Q: What does r2SCAN meta-GGA give for the indium chromium sulfide InCr<sub>5</sub>S<sub>8</sub> [Cm, #8]?
A: The largest atomic moment is 2.72 μB, the magnetisation is 0.00 T and the lead of parallel spins over the best other order is -15 meV per magnetic atom.

Task: estimate the r2SCAN meta-GGA result for Li2PdF5 [I4/m].
Answer: density 3.77 g/cm³, energy above competing phases 110 meV/atom and cohesive energy 3.69 eV/atom

Task: estimate the r2SCAN+rVV10 result for CdBiO<sub>2</sub>Cl [Cmcm, #63].
Answer: magnetic moment 0.00 μB/atom

Task: estimate the r2SCAN+U result for the manganese scandium osmium oxide Mn<sub>2</sub>ScOsO<sub>6</sub> [R3, #146].
Answer: volume 11.3 Å³/atom

Q: What does r2SCAN meta-GGA give for Fe2(NH3)2S3 [C2]?
A: The volume is 14.9 Å³/atom.

Task: estimate the r2SCAN+U result for the cadmium cobalt oxide Cd<sub>2</sub>CoO<sub>4</sub> [Fd-3m, #227].
Answer: magnetic moment 0.00 μB/atom

Q: What does HSE06 hybrid DFT give for ordered Y<sub>2</sub>Te<sub>1.5</sub>Se<sub>1.5</sub> [R3m, #160]?
A: The calculated band gap is 1.50 eV.

Q: What does r2SCAN+U give for KMgCrF6 [R3m]?
A: The magnetic moment is 0.00 μB/atom.

Experimentally, SrCr2O4 (Pmmn) has a volume of 12.51 Å³/atom (diffraction).
Q: What does r2SCAN+U give for the strontium chromium oxide SrCr<sub>2</sub>O<sub>4</sub> [Fd-3m, #227]?
A: The volume is 12.5 Å³/atom.

Q: What does r2SCAN meta-GGA give for NiMnO<sub>5</sub>As [C2/c, #15]?
A: The formation energy is -1.54 eV/atom.

Q: What does r2SCAN meta-GGA give for the lanthanum nickel copper germanide LaNi<sub>3</sub>Cu<sub>2</sub>Ge<sub>3</sub> [Cmcm, #63]?
A: The density is 7.94 g/cm³, the energy above competing phases is 19 meV/atom, the cohesive energy is 4.58 eV/atom and the states at Fermi level is 0.44 per eV per atom.

Measurements on BaS (Fm-3m) find a cohesive energy of 218 kcal/mol. Measurements on BaS (cubic, Fm-3m) find a density of 4.3 g/cm³ (293 K).
Task: estimate the r2SCAN+rVV10 result for zinc-blende barium sulphide.
Answer: density 3.28 g/cm³ and cohesive energy 4.76 eV/atom

Experiment gives Mn2O3 (phase not stated) a cohesive energy of 2267.9 kJ/mol (298 K). Experiment gives Mn2O3 (α, Ia-3) a density of 4.89 g/cm³ (298 K).
Q: What does r2SCAN meta-GGA give for Mn2O3 [Pmma]?
A: The density is 5.22 g/cm³, the energy above competing phases is 77 meV/atom, the cohesive energy is 4.99 eV/atom and the states at Fermi level is 0.04 per eV per atom.

Task: estimate the r2SCAN+U result for the potassium yttrium iron oxide KY<sub>2</sub>FeO<sub>5</sub> [Immm, #71].
Answer: largest atomic moment 3.85 μB, magnetisation 0.00 T and lead of parallel spins over the best other order -120 meV per magnetic atom

Q: What does r2SCAN meta-GGA give for CrFeNi2 [P4/mmm]?
A: The largest atomic moment is 2.89 μB, the magnetisation is 0.03 T, the size of the spin polarisation at Fermi level is 84 % and the lead of parallel spins over the best other order is -381 meV per magnetic atom.

Q: What does HSE06 hybrid DFT give for the lutetium zinc titanium oxide Lu<sub>2</sub>ZnTiO<sub>6</sub> [R3, #146]?
A: The calculated band gap is 5.07 eV.